Computed values

Within DFT-r2SCAN, triclinic Cd15Be8TaO24 (P1, no. 1) is found to have a volume per atom of 12.2 Å3/atom.
orthorhombic ZrTi2Co (Cmcm, no. 63) was studied in DFT-r2SCAN, where its volume per atom equals 16.8 Å3/atom.
orthorhombic magnesium nitride (Pmma, no. 51) was studied in r2SCAN+rVV10, where its volume per atom equals 12.3 Å3/atom.
orthorhombic Pd2Cu5Al (Pbam, no. 55) was studied in DFT-r2SCAN, where its volume per atom equals 12.6 Å3/atom.
monoclinic Y7ScO12 (C2/c, no. 15) was studied in DFT-r2SCAN, where its volume per atom equals 14.5 Å3/atom.
monoclinic ErY7Ta24N48 (Cm, no. 8) was studied in r2SCANh, where its volume per atom equals 11.3 Å3/atom.
tetragonal Pt2AuH2 (I4/mmm, no. 139) was studied in DFT-r2SCAN, where its volume per atom equals 11.1 Å3/atom.
Within r2SCAN+rVV10, Mg3TeO6 (R3) is found to have a volume per atom of 10.4 Å3/atom.
Within r2SCAN+U, tetragonal MgV2O4 (I41/a, no. 88) is found to have a volume per atom of 10.7 Å3/atom. As measured, MgV2O4 (Fd-3m) has a volume of 10.66 Å³/atom (diffraction).
Within DFT-r2SCAN, orthorhombic HfSb (Cmcm, no. 63) is found to have a volume per atom of 22.9 Å3/atom.
CrVS3 (R-3) was studied in DFT-r2SCAN, where its volume per atom equals 17.3 Å3/atom.
hexagonal Sc3Ru3SiP2 (P-62m, no. 189) was studied in DFT-r2SCAN, where its volume per atom equals 15.1 Å3/atom.
monoclinic Sc8ReAu2 (C2/m, no. 12) was studied in DFT-r2SCAN, where its volume per atom equals 21.3 Å3/atom.
tetragonal Hf2IrN2 (I4/mmm, no. 139) was studied in DFT-r2SCAN, where its volume per atom equals 14.9 Å3/atom.
Within DFT-HSE06, orthorhombic Y2CuTe (Cmcm, no. 63) is found to have a volume per atom of 25.6 Å3/atom.
Pd5Al2Si (Pnma) (no spin) was studied in DFT-r2SCAN, where its volume per atom equals 14.2 Å3/atom.
Within DFT-r2SCAN, rhombohedral AlGeTe (R-3m, no. 166) is found to have a volume per atom of 29.1 Å3/atom.
Within r2SCAN+rVV10, rhombohedral Zr4O (R-3, no. 148) is found to have a volume per atom of 19.0 Å3/atom.
Within r2SCAN+rVV10, orthorhombic Sr2CdAs2 (Cmc21, no. 36) is found to have a volume per atom of 28.5 Å3/atom. Experiment gives it a volume of 28.52 Å³/atom (150 K, diffraction).
Within DFT-r2SCAN, tetragonal LiMg6ScO8 (P4/mmm, no. 123) is found to have a volume per atom of 9.4 Å3/atom.
Within DFT-r2SCAN, tetragonal VCo4Ga3 (I4/mmm, no. 139) is found to have a volume per atom of 11.7 Å3/atom.
Within r2SCAN+rVV10, antifluorite sodium sulfide is found to have a volume per atom of 22.7 Å3/atom. Experiment gives Na2S (Fm-3m) a volume of 23.39 Å³/atom (diffraction).
rhombohedral Gd2Zn17 (R-3m, no. 166) was studied in DFT-r2SCAN, where its volume per atom equals 15.6 Å3/atom. When it is measured, the volume is 16.19 Å³/atom (diffraction).
Within PBE0, monoclinic Ca4Al2Si2O11 (C2, no. 5) is found to have a volume per atom of 10.8 Å3/atom.
Within DFT-r2SCAN, B3 aluminum arsenide is found to have a volume per atom of 22.9 Å3/atom. Experiment gives it a volume of 22.67 Å³/atom (diffraction).
Within DFT-HSE06, rhombohedral InGeSe (R-3m, no. 166) is found to have a volume per atom of 29.2 Å3/atom.
cubic VTc (Pm-3m, no. 221) was studied in revTPSS, where its volume per atom equals 13.4 Å3/atom. When it is measured, the volume is 13.84 Å³/atom (diffraction).
Within DFT-r2SCAN, LiCuSb (F-43m) is found to have a volume per atom of 18.1 Å3/atom.
Within optB86b-vdW, Ag2HgSe2 (C2/m) is found to have a volume per atom of 24.9 Å3/atom.
tetragonal WCr2 (I4/mmm, no. 139) (spin polarization neglected) was studied in DFT-r2SCAN, where its volume per atom equals 12.9 Å3/atom.
triclinic Cu2Mg(PO4)2 (P1, no. 1) was studied in r2SCAN+U+rVV10, where its volume per atom equals 10.8 Å3/atom.
Within DFT-PBEsol, orthorhombic MgZr8 (Cmcm, no. 63) is found to have a volume per atom of 22.3 Å3/atom.